Calculations on LaPS in No. 62 with r2SCAN yield an average volume per atom of 23.4 Å³/atom.

As measured, SrBi2Ta2O9 (Aea2) has a volume of 13.74 Å³/atom (diffraction). Calculations on SrBi2Ta2O9 in Aea2 with r2SCAN yield an average volume per atom of 13.9 Å³/atom.

Calculations on Ba4RhSe (barium rhodium selenide) in No. 12 with r2SCAN+rVV10 yield an average volume per atom of 45.8 Å³/atom.

With r2SCAN+rVV10, we obtain for a randomly mixed alloy of Mg0.875Ag0.125Te in No. 186 an average volume per atom of 33.1 Å³/atom.